Calculated properties

DD-r2SCANH run on C₁₄H₄S₁₂ (P1̄, No. 2), under an applied pressure of 4 GPa finished: calculated min. direct gap = 2.004 eV
DFT (LDA) run on cesium hexafluoromanganate(IV) (P3̄m1, No. 164), ε_biax = +2% in the (0001) plane, all other strains zero finished: maximum local spin moment = 2.638 μB, strain energy = 2.582 meV/atom, average of the two in-plane principal stresses (tension taken as positive) = 1.731 GPa
MACE-MPA-0+D3(BJ) (machine-learned potential) run on AlCuS₂ (R3̄m, No. 166) finished: mean atomic volume = 18 Å^3/atom [observed: AlCuS2 (I-42d): volume 18.57 Å³/atom (diffraction)]
WC run on K₆AsBi (P6̄m2, No. 187), biaxially strained by +0.5% in the (101̄0) plane finished: strain energy = 0.173 meV/atom, average of the two in-plane principal stresses (tension taken as positive) = 0.132 GPa
DFT (r2SCAN) run on MoAg₂ (Immm, No. 71) (remark: doubtful) finished: net spin moment = 0.4 Bohr magnetons per atom
PBEsol+D3 run on CuAu-ordered InGaSb₂ (remark: doubtful: it includes the strain energy of another functional's geometry) finished: formation energy = -0.1 eV/atom
DFT (PBEsol) run on β-TaNO (P2₁/c, No. 14), under +1.5% shear between [001] and [010] finished: strain energy = 0.858 meV/atom, shear stress = 1.734 GPa
PBEsol+D3(BJ)-ATM run on Au7Al (Fm-3m) (remark: without LO-TO splitting) finished: highest-frequency Γ mode without LO–TO splitting = 174 cm⁻¹